## wurtzite GaN in P6₃mc, biaxial ε_∥ = +2.4%, (112̄0) plane
GW (G₀W₀@PBE) results
calculated minimum direct energy gap: 2.373 eV
lab value: unstrained GaN (wurtzite, P63mc): band gap 3.4 eV (at Γ)

## Pb₂TiSnO₆ in P4mm
DFT (PBEsol) results
a-axis lattice constant: 3.993 Å
c: 8.174 Å
theoretical density: 8.627 g cm⁻³
nearest-neighbor distance averaged over all atoms: 2.080 Å

## Li3Cu3PAs in P3m1
RPBE results
calculated energy gap: 0.00 eV

## As₂FeAlSe₆ in R3m
HSE06 hybrid DFT results
largest local spin magnetic moment μ_spin: 3.287 μB

## CdHgSSe in P3m1
PET-OMAD-S (machine-learned potential) results
softest optical mode frequency at q = 0 (negative if unstable): 26.44 cm^-1

## SnO₂ in P3₁21
GW (G₀W₀@PBE) results
calculated energy gap: 3.40 eV
lab value: SnO2 (rutile, P42/mnm): band gap 3.6 eV (direct, low temperature)

## pyrite CoS₂, in the ferromagnetic phase
DFT (PBE) results
calculated energy gap: 0.00 eV
lab value: CoS2 (Pa-3): band gap 0 eV (a metal, no gap)

## Li2CuSb in Fm-3m
PET-MAD-S 1.6 (machine-learned potential) results
heat of formation: -0.29 eV per atom

## Ba₂TiO₄ in I4/mmm
CHGNet 0.3.0 (machine-learned potential) results
Voigt–Reuss–Hill shear modulus: 43.38 GPa
E_VRH: 111.8 GPa
C11: 162.4 GPa
C12: 55.88 GPa
C13: 59.54 GPa
C33: 123.0 GPa

## Zr₄CN₂ in I4/mmm
DFT (PBEsol) results
average volume per atom: 13.9 Å³/atom

## ordered Sn₀.₁₂₅Si₀.₈₇₅ in P4̄3m
SevenNet-l3i5 (machine-learned potential) results
average volume per atom: 22.0 Å³/atom

## Sn₂CSi in P3m1, uniaxially strained by -1.2% along [0001]
DFT (PBE) results
calculated energy gap: 0.00 eV

## TaVO₅ in Cm
DFT (PBE) results
directional harmonic mean hole mass ⟨1/m_h*⟩⁻¹: 2.163 m0

## cubic double perovskite Ba₂BiTaO₆, uniaxially strained by +1% along [111]
HSE06@PBE results
calculated energy gap: 3.69 eV
lab value: Ba2BiTaO6 (R-3): band gap 3.2 eV (film, 40 nm, optical absorption)

## Hf₃VO₈ in Amm2
DFT (PBE) results
theoretical density: 9.090 g cm⁻³
nearest-neighbor distance averaged over all atoms: 1.998 Å
a-axis lattice constant: 3.517 Å
lattice constant b: 7.105 Å
c: 10.45 Å
mean distance d_avg of the 4 nearest atoms from the V site: 1.949 Å

## Zn₂WGeO₆ in R3
SevenNet-l3i5 (machine-learned potential) results
Voigt–Reuss–Hill shear modulus: 31.18 GPa
E_VRH: 84.44 GPa
C11: 152.9 GPa
C12: 73.90 GPa
C13: 70.80 GPa
C33: 132.8 GPa

## α-NiS in P6₃/mmc, uniaxially strained by +1% along [11̄00]
DFT-LDA results
remark: without LO-TO splitting
highest-frequency Γ mode without LO–TO splitting: 309 cm^-1
lab value: unstrained NiS (R3m): highest zone-centre phonon 370 cm⁻¹ (Raman)

## CdZn₅Te₆ in P3m1
DFT-LDA results
average volume per atom: 27.9 Å³/atom

## InAl₂BP₄ in P3m1, uniaxially strained by -0.75% along [0001]
r2SCAN meta-GGA results
softest optical mode frequency at q = 0 (negative if unstable): 55.92 cm^-1

## SrHfSb2Te2 in P4mm
HSEsol results
calculated energy gap: 0.00 eV

## KRbSn₂O₃ in R3̄m, +1.6% (0001) biaxial strain, out-of-plane dimension fixed
PBE+D3(BJ) results
calculated energy gap: 1.24 eV

## SbIn in C2/m
DFT (PBEsol) results
average volume per atom: 26.1 Å³/atom
lab value: SbIn (F-43m): volume 33.98 Å³/atom (diffraction)

## Hf₄NbN₅ in R3̄m
rev-vdW-DF2 results
heat of formation: -1.91 eV per atom

## InGaPAs in C2, C2 order
PBE+D3 results
remark: doubtful: it includes the strain energy of another functional's geometry
total energy with respect to the I212121-ordered phase: 1.090 meV atom⁻¹

## RhCo₃ in Pmm2, uniaxially strained by -1.5% along [001]
DFT (PBE) results
D(E) averaged from about 0.2 eV below to about 0.2 eV above E_F: 1.057 states/eV per atom
mean carrier speed at the Fermi energy: 2.879 10⁵ m/s
electron spin polarization in an energy window around E_F: -37.96 %
largest local spin magnetic moment μ_spin: 1.788 μB
energy difference ΔE with respect to the unstrained lattice: 2.402 meV atom⁻¹
uniaxial normal stress (compression negative): -4.232 GPa

## Zn2CdSe3 in Cmc21
r2SCAN meta-GGA results
average volume per atom: 24.6 Å³/atom

## ScGe₂SbS₅, ultrathin sheet
DFT (PBE) results
remark: doubtful
ionization energy: 6.42 eV

## AgCaLaTeO₆ in F4̄3m
DFT (PBE) results
average volume per atom: 14.4 Å³/atom

## RuPt in R3̄m, biaxial ε_∥ = +0.5%, (0001) plane
DFT (PBEsol) results
calculated energy gap: 0.00 eV

## ordered In₀.₅Ga₀.₅P in P4̄m2, using the InGaAs₂ cell parameters
DFT (PBEsol) results
calculated energy gap: 0.24 eV
lab value: unstrained In0.5Ga0.5P (alloy, F-43m): band gap 1.85 eV (direct)

## SrSiP in R3, using the SrSiAs cell parameters
AM05 results
remark: doubtful: the average over energy may be far from the value at the Fermi level itself, and can even change the other way
D(E) averaged from about 0.4 eV below to about 0.4 eV above E_F: 0.382 states/eV per atom

## α-Ga₄GeO₈ in C2/m
r2SCAN meta-GGA results
a-axis lattice constant: 12.25 Å
lattice constant b: 3.012 Å
c: 9.420 Å
theoretical density: 5.602 g cm⁻³
nearest-neighbor distance averaged over all atoms: 1.855 Å
conventional unit cell angle β: 125.1 degrees
lab value: a = 12.169, b = 3.005, c = 9.414 Å (diffraction, on the paper's own axes)